MgMnTe$_2$ (space group P$\bar{4}$m2), In substituting for Mg, 1 in 8; DFT-PBE (remark: doubtful); total spin magnetic moment of the cell 0.492 Bohr magnetons; largest local magnetic moment (spin contribution) 4.155 Bohr magnetons
Al$_4$CuRu (space group R$\bar{3}$m), (11$\bar{2}$0) surface plane, 8.2 Å film; DFT-PBEsol; workfunction 4.48 eV
Ge$_6$Si$_7$Sn (space group Cm), neutral H interstitial defect, 42-atom cell; DFT-PBE (remark: doubtful); total spin magnetic moment of the cell 0.377 Bohr magnetons; largest local magnetic moment (spin contribution) 0.009 Bohr magnetons
Ta2NbIr (space group Fm-3m); DFT-PBEsol; average volume per atom 16.4 Å³ per atom
α-germanium; DFT (LDA); density of states N(E) averaged over approximately E$_F$ ± 0.4 eV 0.026 states/eV per atom
diamond cubic silicon, (001) surface plane, 4.1 Å film, hydrogen-capped; hybrid DFT (HSE06); conduction band minimum below the vacuum level 3.08 eV
Mo$_2$Se$_3$Te$_3$W (space group Cm); r2SCAN+D3(BJ); average distance from Mo to its 6 nearest neighbors 2.626 Å; average distance from W to its 6 nearest neighbors 2.624 Å
rock-salt potassium chloride (space group Fm$\bar{3}$m), S substituting for Cl, 1 in 16; DFT-PBE; lattice parameter along the a axis 6.392 Å; ⟨d⟩ from the doped site to its 6 NNs 3.237 Å; change in cell volume per atom 0.498 %
ScInTa2O8 (space group P2); hybrid DFT (HSE06) (remark: doubtful: it includes the strain energy of another functional's geometry); InTaO$_4$–ScTaO$_4$ mixing energy (P2/c endmembers as reference) 3.666 meV/atom
ε-titanium monoxide; DFT (LDA) (remark: doubtful); density of states N(E) averaged over approximately E$_F$ ± 0.2 eV 0.155 states/eV per atom
LiCaMg2 (space group P4/mmm); DFT-PBEsol; average volume per atom 25.2 Å³ per atom
ordered Hf$_{0.8}$Ti$_{0.2}$C (space group R$\bar{3}$m); DFT-PBEsol; ΔE$_f$ -0.96 eV atom⁻¹
Cd$_2$S$_2$SeZn (space group Imm2), (010) surface plane, 12.1 Å film; DFT-PBEsol; computed direct band gap 1.424 eV
GeNiPtSi (space group P2$_1$/m), (010) surface plane, 3.5 Å film; DFT (r2SCAN); workfunction 4.68 eV
CN$_2$Ti$_3$ (space group I4/mmm); DFT (LDA); density of states N(E) averaged over approximately E$_F$ ± 0.2 eV 0.347 states/eV per atom
HfTi4VN6 (space group P3m1), O substituting for N (site 2 of 6), 4.17% O; DFT-PBEsol (remark: doubtful: a reported test of magnetic order or of stability may not show what is said of it); density of states N(E) averaged over approximately E$_F$ ± 0.4 eV 0.441 states/eV per atom
Pt3In7 (space group Im-3m), neutral Pt interstitial, 40-atom cell; DFT (LDA); density of states N(E) averaged over approximately E$_F$ ± 0.4 eV 0.280 states/eV per atom
AgCdSb$_3$ (space group I4mm); DFT (LDA); average volume per atom 23.7 Å³ per atom
FePdV$_2$ (space group P4/mmm), neutral vanadium on the Fe site, 32-atom cell; DFT-PBE; density of states N(E) averaged over approximately E$_F$ ± 0.4 eV 1.140 states/eV per atom
Al$_2$As$_3$Ga (space group Imm2), (010) surface plane, 12.1 Å film; DFT-PBEsol; ionization energy 5.19 eV
GeSiW (space group Cmmm), (010) surface plane, 8.0 Å film; PET-OMAD-S (machine-learned potential); surface energy per unit area 1.94 J m-2
FeNi (space group R$\bar{3}$m); DFT-PBEsol; net spin moment 1.57 Bohr magnetons per atom; vs measured: Fe0.5Ni0.5 (alloy, Fm-3m): saturation moment per atom 1.65 μB (magnetisation)
IrSi$_2$Ti (space group P2$_1$/m), (001) surface plane, 6.0 Å film; DFT (r2SCAN); workfunction 4.99 eV
wolframite-type scandium niobate, (001) surface plane, 7.6 Å film; DFT-PBEsol; conduction band minimum below the vacuum level 3.76 eV